DFT results

W₂RuNi in Pmm2
functional: revTPSS
remark: doubtful: it includes the strain energy of another functional's geometry
ΔHf: 0.1 eV/atom

Ga₅PAs₃Sb in R3m, uniaxial strain ∥ [11-20]: +0.75%
functional: HISS
theoretical Eg (direct): 0.887 eV
strain energy per atom: 0.597 meV per atom
uniaxial stress (+ tensile, − compressive): 1.054 GPa

AgAlS₂ in P3m1, -1.6% (11-20) biaxial strain
functional: PET-OMAD-S+D3(BJ) (machine-learned potential)
mean atomic volume: 17 Å³/atom
experiment: unstrained AgAlS2 (P3m1): volume = 18.14 Å³/atom (diffraction)

Ni₄InSn₇ in Amm2
functional: r2SCAN
ΔHf: -0.1 eV/atom

CaAgSn₃ in I4mm, in the BaAgSn₃ lattice
functional: PBEsol
theoretical band gap Eg: 0.0 eV

Mg₂Cd₂S₃Se in P3m1
functional: MS2
theoretical Eg (direct): 1.766 eV

LaTiBN in P4/nmm
functional: PBEsol
mean atomic volume: 15 Å³/atom

CsLiMgS₂ in C2/m
functional: MACE-MPA-0 (machine-learned potential)
remark: without LO-TO splitting
highest optical phonon frequency at Γ: 386 cm⁻¹

MgScZnPt in P4mm
functional: LDA
ΔHf: -0.7 eV/atom

MgAu2Al in P4/mmm
functional: LDA
lowest optical phonon frequency at Γ (imaginary shown as negative): 42.50 cm⁻¹

Zr6Ga2P in P-62m
functional: PET-MAD-S 1.6 (machine-learned potential)
remark: without LO-TO splitting
highest optical phonon frequency at Γ: 356 cm⁻¹

CsRbAs₂F₈ in C2
functional: r2SCAN
B0: 17 GPa

wurtzite CdS, uniaxial strain ∥ [11-20]: -1%
functional: TASK
theoretical Eg (direct): 2.689 eV
experiment: unstrained CdS (hexagonal (wurtzite), P63mc): band gap = 2.44 eV (powder, UV-Vis diffuse reflectance)

MgGa2Te4 in I-4
functional: PBEsol
electron band mass: 0.34 m_e

Co₂PdPt₅ in I4/mmm, uniaxial strain ∥ [001]: +1.2%
functional: AM05
total magnetic moment per atom: 0.7 Bohr magnetons per atom

LaAg₂GeSi in I4mm
functional: LDA
average DOS within approximately ±0.2 eV of the Fermi level: 0.243 states/eV per atom

CaMgIn in P4/nmm, at 3 GPa
functional: r2SCAN+SOC
mean atomic volume: 26 Å³/atom

CaTi₂Cu₃ in P4/mmm
functional: SevenNet-0 (machine-learned potential)
GH: 19.74 GPa
VRH Young's modulus: 54.89 GPa
C11: 100.1 GPa
C12: 73.28 GPa
C13: 71.77 GPa
C33: 123.7 GPa

MgB₂O₄ in C2/c
functional: PBEsol
B0: 155 GPa

ScRuRhGa in F-43m
functional: PET-OMat-S (machine-learned potential)
GH: 68.55 GPa
VRH Young's modulus: 180.1 GPa
C11: 249.7 GPa
C12: 117.1 GPa
C44: 70.09 GPa
Hill-averaged Poisson ratio: 0.314

ZnMoN₂ in P6₃/mmc, (10-10) in-plane biaxial strain of +1.5%, no out-of-plane cell relaxation
functional: r2SCAN
remark: without LO-TO splitting
highest optical phonon frequency at Γ: 712 cm⁻¹

Pb₂Sn₂Se₂TeS in Cm, uniaxial strain ∥ [010]: -0.8%
functional: HSE06
lowest optical phonon frequency at Γ (imaginary shown as negative): 31.19 cm⁻¹

ScCu4Cd in F-43m, +2.4% biaxial strain in the (110) plane, other dimensions held
functional: optPBE-vdW
theoretical band gap Eg: 0.0 eV

RbNbS₂ in P-6m2
functional: PBEsol
ΔHf: -1.2 eV/atom

ZrTiPt₂Si₂ in P-4m2, -3% (001) biaxial strain
functional: LDA
mean atomic volume: 17 Å³/atom

V₃Cu in Cmmm, 5 GPa
functional: HSE06
lowest optical phonon frequency at Γ (imaginary shown as negative): 83.07 cm⁻¹

LaCo₃Al₂ in P6/mmm
functional: PBEsol
mean atomic volume: 15 Å³/atom

TiRu in Pnma
functional: r2SCAN
average DOS within approximately ±0.2 eV of the Fermi level: 0.663 states/eV per atom

WNb₂ in P-1, in the WMo₂ lattice
functional: MACE-MPA-0 (machine-learned potential)
remark: without LO-TO splitting
highest optical phonon frequency at Γ: 305 cm⁻¹

MgYPt₂ in Fm-3m
functional: r2SCAN
ρ_calc: 11.18 g/cm³
average nearest-neighbour interatomic distance: 2.896 Å
cell length a: 6.688 Å
mean distance d_avg of the 8 nearest atoms from the Pt site: 2.896 Å

BaAl₄Ge₂Si in P4/mmm
functional: HSE06
average DOS within approximately ±0.2 eV of the Fermi level: 0.345 states/eV per atom

AlIn3O4F4 in P3m1
functional: HISS+SOC
theoretical band gap Eg: 4.5 eV